When a sheet of MoSSe (+1% biaxial strain in its plane) is calculated with r2SCAN, the theoretical smallest direct gap is 1.515 eV.
We ran PET-OMat-S (machine-learned potential) on jacutingaite-type Pd2HgSe3 and found that its lowest optical phonon at the zone centre (negative if imaginary) is 50.71 cm⁻¹.
When W3Nb4 (space group R-3m, #166) is calculated with AM05, the density of states within about 0.2 eV of the Fermi level is 0.967 states/eV per atom.
When cubic BaF2 (space group Fm-3m) is calculated with PBE+D3, the volume is 20.2 Å³ per atom. Experiment gives BaF2 (Fm-3m) a volume of 19.86 Å³/atom (diffraction).
We ran MACE-MPA-0 (machine-learned potential) on HfSnO4 (space group Cmmm, #65) (uniaxially strained by -2% along [010]) and found that its volume is 12.5 Å³ per atom.
When CoAgTe4 (space group P2/m, #10) ((001) plane strained biaxially by -0.75%) is calculated with rev-vdW-DF2, the density of states within about 0.2 eV of the Fermi level is 0.582 states/eV per atom, the energy relative to the unstrained cell is 0.824 meV/atom and the mean in-plane stress, positive in tension is -0.683 GPa.
When polar orthorhombic ZrO2 (+2% biaxial strain in (001), no Poisson relaxation) is calculated with PBE, the theoretical band gap is 3.78 eV. When unstrained ZrO2 (P21/c) is measured, the band gap is 5.5 eV.
We ran PBEsol on BaCuGaP2 (space group I-4m2) (-1% uniaxial strain along [100]) and found that its volume is 19.6 Å³ per atom.
We ran PBE on GaIn2NAs2 (space group I-4m2, #119) and found that its volume is 22.6 Å³ per atom.
We ran PET-OMat-S (machine-learned potential) on Co3PdSi8 (space group C2/m) and found that its lowest optical phonon at the zone centre (negative if imaginary) is 78.43 cm⁻¹.
We ran PET-OMat-S (machine-learned potential) on Si3C (space group R3m, #160) (at 15 gigapascals) and found that its volume is 12.8 Å³ per atom.
When Cd5HgSe6 (space group P3m1, #156) is calculated with PET-OMat-S (machine-learned potential), the volume is 30.1 Å³ per atom.
We ran PET-OMat-S (machine-learned potential) on CaHfNi10 (space group P6/mmm, #191) and found that its elastic constant C44 is 71.27 GPa.
When MgCd2ZnTe4 (space group P3m1, #156) is calculated with rSCAN, the electron effective mass is 0.14 electron masses.
We ran PBE on Hf2CN (space group P4/mmm, #123) ((100) plane strained biaxially by +3%) and found that its volume is 12.6 Å³ per atom.
When SnGeSi4 (space group C2221, #20) is calculated with GFN1-xTB (tight binding), the volume is 23.7 Å³ per atom.
When ZrAg5Sn2 (space group Pmm2, #25) ((100) plane strained biaxially by +1%) is calculated with PET-OMAD-S (machine-learned potential) (remark: doubtful: it relaxed to a cell whose proportions differ from the given one's by over 8%), the volume is 18.9 Å³ per atom.
When FePt2Ni3 (space group P4/mmm, #123) is calculated with PET-OMat-S (machine-learned potential), the volume is 12.7 Å³ per atom.
We ran PBEsol on HfZr2NbO8 (space group P-4m2) (-1% biaxial strain in the (110) plane) and found that its energy relative to the unstrained cell is 3.138 meV/atom and its mean in-plane stress, positive in tension is -4.407 GPa.
We ran PBE on BaMn3Ni6P5 (space group P63/mmc) and found that its magnetic moment is 0.00 μB per atom.
We ran r2SCAN on Na3As (space group P63/mmc) (on the lattice of Na3Sb) and found that its lowest optical phonon at the zone centre (negative if imaginary) is 52.34 cm⁻¹.
We ran SevenNet-0 (machine-learned potential) on La2VCrO6 (space group P4/mmm) and found that its volume is 12.3 Å³ per atom.
We ran PET-OMAD-S (machine-learned potential) on In2AlNSb2 (space group I-4m2, #119) and found that its shear modulus (Hill average) is 23.32 GPa, its Young's modulus (Hill average) is 62.34 GPa, its elastic constant C11 is 94.57 GPa, its elastic constant C12 is 46.13 GPa, its elastic constant C13 is 52.09 GPa and its elastic constant C33 is 82.62 GPa.
We ran r2SCAN on GeGaSb3Te7 (space group P3m1) and found that its density of states within about 0.4 eV of the Fermi level is 0.230 states/eV per atom.